Simulation summary

Crystal	Space group	System	Theory	Remark	Result	measured
tetragonal barium zirconium niobium oxide Ba2ZrNbO6	P4/mmm, #123	-	SevenNet-0 (machine-learned potential)	without LO-TO splitting	highest phonon wavenumber at q = 0 (without LO–TO splitting) 583 cm^-1	-
orthorhombic potassium lanthanum tin oxide KLaSn2O6	Amm2, #38	-	DFT (PBE)	-	cell volume per atom 13.9 Å3/atom	-
rhombohedral lanthanum lead titanium oxide La2PbTiO6	R-3, #148	+1.2% (0001) biaxial strain	DFT-LDA	-	calculated band gap E_g 2.07 eV	-
tetragonal ZnGe4S5	I4/mmm, #139	pressure: 6 GPa	PET-OMat-S (machine-learned potential)	-	cell volume per atom 18.0 Å3/atom	-
trigonal VSnS2Se2	P-3m1, #164	-	PBE+D3(BJ)	-	density of states within about 0.2 eV of the Fermi energy 0.568 states/eV per atom; spin polarisation of the electronic states near the Fermi level 67.87 %; largest local spin magnetic moment μ_spin 1.286 μ_B	-
tetragonal ordered Hg0.5Zn0.5Al3	P4/mmm, #123	-2.4% (110) biaxial strain	r2SCAN meta-GGA	doubtful	strain-induced change in total energy 10.06 meV per atom	-
cubic Hf3N4	I-43d	-	DFT (PBE)	-	hole conductivity effective mass (directional harmonic mean) 0.508 mₑ	-
Mo2S3Te	-	sheet, +3% biaxial strain in its plane	r2SCAN meta-GGA	-	IP 5.46 eV	-
rhombohedral Au5Cu intermetallic	R32, #155	-	PW91	-	cell volume per atom 17.1 Å3/atom	-
trigonal LiCrPBr	P3m1, #156	(0001)-plane biaxial strain: +4.5%, cell clamped out of plane	HSE06 hybrid DFT	-	calculated band gap E_g 1.16 eV	-
rhombohedral europium copper oxide EuCuO2	R-3m, #166	-	r2SCAN meta-GGA	-	density of states within about 0.2 eV of the Fermi energy 0.419 states/eV per atom; mean Fermi speed 1.147 10⁵ m/s; spin polarisation of the electronic states near the Fermi level 99.99 %; largest local spin magnetic moment μ_spin 5.990 μ_B	-
orthorhombic Ag3Pd3Sn2 intermetallic	Pmm2, #25	-	SCAN	doubtful: it includes the strain energy of another functional's geometry	heat of formation -0.21 eV per atom	-
tetragonal MnFeNi6 intermetallic	P4/mmm, #123	+1.5% (100) biaxial strain	DFT-LDA	-	net spin moment 1.17 μB per atom	-
monoclinic CuC5N3H4S	P21, #4	-1% (001) biaxial strain	r²SCAN+D3(BJ)	doubtful	effective mass of electrons 6.94 mₑ	-
orthorhombic copper indium oxide CuInO2	Pna21, #33	-	PBE+D4	doubtful: it includes the strain energy of another functional's geometry	structural energy difference relative to the P4mm form -122.4 meV per atom	-
tetragonal SrRuO3	I4/mcm, #140	-	DFT (PBE)	-	lattice parameter along the a axis 5.554 Å; lattice constant c 8.031 Å; calculated density 6.346 g/cc; mean nearest-neighbour distance 2.113 Å; shortest Ru–neighbor distance in the first coordination shell 1.997 Å; maximum distance from Ru to its first-shell neighbors 2.008 Å	SrRuO3 (orthorhombic perovskite, Pnma): density 6518 kg/m³, or 6.518 g/cm³
Cd2ZnSe3	I4/mmm	-	rev-vdW-DF2	-	heat of formation -0.44 eV per atom	-
orthorhombic MnFeNi2 intermetallic	Pmmm, #47	-	optB86b-vdW	-	density of states within about 0.4 eV of the Fermi energy 0.999 states/eV per atom; largest local spin magnetic moment μ_spin 2.813 μ_B	-
cubic manganese nickel silicide MnNi2Si	Pm-3m, #221	-	PET-OMat-S (machine-learned potential)	not the ground state	heat of formation -0.31 eV per atom	-
orthorhombic Ga2AlNP2	Imm2, #44	-	DFT (PBEsol)	-	effective mass of electrons 0.11 mₑ	-
monoclinic rubidium chromium tin oxide RbCrSn3O8	Cm, #8	-	PBE+U	-	net spin moment 0.23 μB per atom	-
spinel MgLu2S4	-	Fd-3m symmetry before optimization	MACE-MPA-0+D3(BJ) (machine-learned potential)	-	cell volume per atom 22.9 Å3/atom	volume 23.44 Å³/atom (diffraction)
monoclinic silver chromium oxide AgCrO2	C2/m, #12	-1% (100) biaxial strain	DFT (PBEsol)	doubtful	effective mass of electrons 0.79 mₑ	-
KSc3VP4	P-43m	+2.4% biaxial strain in the (001) plane	DFT (PBEsol)	-	cell volume per atom 26.9 Å3/atom	-
wurtzite InAs	P63mc	-1% biaxial strain in the (0001) plane	HSE06 hybrid DFT	-	calculated band gap E_g 0.27 eV	InAs (wurtzite, P63mc): band gap 0.48 eV (nanostructure, 10 K, polarized photocurrent spectroscopy)
tetragonal Sb2Sr2CaZn2O8	I4/mmm, #139	-	DFT-LDA	doubtful: it includes the strain energy of another functional's geometry	heat of formation -2.23 eV per atom	-
TlPO3	P-421c	-	DFT (PBEsol)	-	lattice parameter along the a axis 7.580 Å; lattice constant c 11.07 Å; calculated density 5.916 g/cc; mean nearest-neighbour distance 1.774 Å; shortest P–neighbor distance in the first coordination shell 1.497 Å; maximum distance from P to its first-shell neighbors 1.626 Å	a = 7.635, c = 11.087 Å
HfTi3O8	Cmmm	-0.5% biaxial strain in the (001) plane	HSE06 hybrid DFT	-	calculated band gap E_g 3.52 eV	-
monoclinic ordered In0.5Al0.5Sb	Cm, #8	-	DFT (PBEsol)	-	shortest Sb–neighbor distance in the first coordination shell 2.647 Å; maximum distance from Sb to its first-shell neighbors 2.828 Å	-
monoclinic Pb2Sn4SSe5	Cm, #8	-1.5% uniaxial deformation along [001], cell otherwise fixed	r2SCAN meta-GGA	-	mean nearest-neighbour distance 2.878 Å; shortest S–neighbor distance in the first coordination shell 2.736 Å; maximum distance from S to its first-shell neighbors 3.132 Å	-
epsilon-TiH2	I4/mmm	+1.6% biaxial strain in the (001) plane, other dimensions held	vdW-DF2	-	lowest optical phonon frequency at Γ (imaginary shown as negative) 908.3 cm^-1	-
rhombohedral Ti3HfCP3	R3m, #160	uniaxially strained by -1.5% along [0001]	DFT (PBEsol)	-	density of states within about 0.2 eV of the Fermi energy 0.489 states/eV per atom	-